DFT results

HSE run on KO3Br (space group R3m), (11-20)-oriented surface, 18.1 Å thin film finished: calculated smallest valence-to-conduction band gap at the same k-point = 5.582 eV
DFT-LDA run on PbO (space group P4/nmm), sheet, 1 layer finished: ionization potential (IP) = 4.90 eV
GGA-PBE run on intermetallic NiCu (space group Pm-3m), (110)-oriented surface, 8.0 Å thin film finished: ⟨d_NN⟩ = 2.452 Å, film thickness measured between the outermost atomic centers = 6.459 Å, shortest interatomic contact = 2.447 Å
GGA-PBE run on In3Al2As2Sb3 (space group Imm2), (100)-oriented surface, 4.4 Å thin film finished: electron affinity (EA) = 3.89 eV
GGA-PBEsol run on zinc-blende ScN (space group F-43m), (110) surface, 8.6 Å film finished: electron affinity (EA) = 2.13 eV
GGA-PBEsol run on gallium aluminum nitride (GaAl5N6) (space group P31m), (10-10)-oriented surface, 4.7 Å thin film finished: electron affinity (EA) = 3.54 eV
GGA-PBEsol run on PdPt3GeSi3 (space group Pm) finished: crystal density = 11.67 g/cc, ⟨d_NN⟩ = 2.432 Å, a = 5.611 Å, lattice constant b = 3.589 Å, length of lattice vector c = 5.996 Å, β (conventional cell) = 90.13 deg
HSEsol run on ordered In0.5Al0.5As (space group P3m1), (11-20)-oriented surface, 8.3 Å thin film finished: electron affinity (EA) = 3.63 eV
SevenNet-0 (machine-learned potential) run on chromium silicide (CrSi) (space group P63/mmc) finished: mean atomic volume = 17.6 Å3/atom [expt.: CrSi (P213): volume 12.33 Å³/atom (diffraction)]
GGA-PBEsol run on titanium aluminum nitride (TiAl2N3) (space group Pmmn), (010)-oriented surface, 8.2 Å thin film finished: ⟨d_NN⟩ = 2.003 Å, film thickness measured between the outermost atomic centers = 6.301 Å, shortest interatomic contact = 1.931 Å
GGA-PBEsol run on Hf5VC2N4 (space group Cm), Ta substituting for Hf (site 3 of 5), 1 in 15 finished: a = 10.51 Å, lattice constant b = 3.179 Å, length of lattice vector c = 8.912 Å, mean distance between the dopant and its 6 nearest neighbours = 2.215 Å, relative change in volume per atom = -0.368 %
PBE+D3(BJ) run on aluminum chloride (AlCl3) (space group C2/m) finished: mean nearest-neighbour (NN) distance of aluminum for a coordination number of 6 = 2.329 Å
MACE-MPA-0 (machine-learned potential) run on La4Bi3 (space group I-43d), Y substituting for La, 1 in 16 finished: energy of substitution = 0.35 eV
HSE06@PBE run on wurtzite ZnS (space group P63mc), (10-10)-oriented surface, 6.6 Å thin film finished: electron affinity (EA) = 3.19 eV [expt.: ZnS (phase not stated): electron affinity 3.9 eV (300 K)]
GGA-PBEsol run on indium gallium aluminum arsenide (In2Ga3AlAs6) (space group Cm) finished: mean atomic volume = 24.5 Å3/atom
GGA-PBE run on Pb6S5Se (space group P2/m), (110)-oriented surface, 7.4 Å thin film finished: ⟨d_NN⟩ = 2.739 Å, film thickness measured between the outermost atomic centers = 6.225 Å, shortest interatomic contact = 2.694 Å
vdW-DF-C09 run on InGa2P2Sb (space group P3m1), Pb dopant on an In site, 1-in-4 replacement (remark: doubtful) finished: density of states N(E) averaged over approximately E_F ± 0.4 eV = 0.184 states/eV per atom
rev-vdW-DF2 run on NbW2CN2 (space group P-6m2) finished: density of states N(E) averaged over approximately E_F ± 0.4 eV = 0.273 states/eV per atom
optB88-vdW run on AlGa2B3N3As3 (space group P-62m) finished: enthalpy of formation = -0.03 eV/atom
optB88-vdW run on ScCd3 (space group P63/mmc), Zr substituting for Sc, 1 in 6 finished: density of states N(E) averaged over approximately E_F ± 0.4 eV = 0.605 states/eV per atom
r²SCAN run on lithium tantalum niobium oxide (Li2TaNbO6) (space group R3), W dopant on a Nb site, 1-in-4 replacement (remark: doubtful) finished: total spin magnetic moment of the cell = 0.333 μB, max. atomic spin moment m_s = 0.118 μB
SevenNet-l3i5 (machine-learned potential) run on ordered Hg0.5Zn0.5Se (space group R3m), Al dopant on a Hg site, -1% biaxial strain in the (0001) plane (cubic {111}), 1 in 7 substituted finished: energy of substitution = -1.90 eV
GGA-PBE run on ordered Mg0.5Zn0.5O (space group Cm), (010)-oriented surface, 6.6 Å thin film finished: calculated band gap = 2.10 eV [expt.: Mg0.5Zn0.5O (alloy): band gap 4.5 eV (film, metastable solid solution)]
GGA-PBE run on β-Sn3N4 (space group P63/m), neutral Sn vacancy, 28-atom cell, N-rich finished: energy of formation = 8.53 eV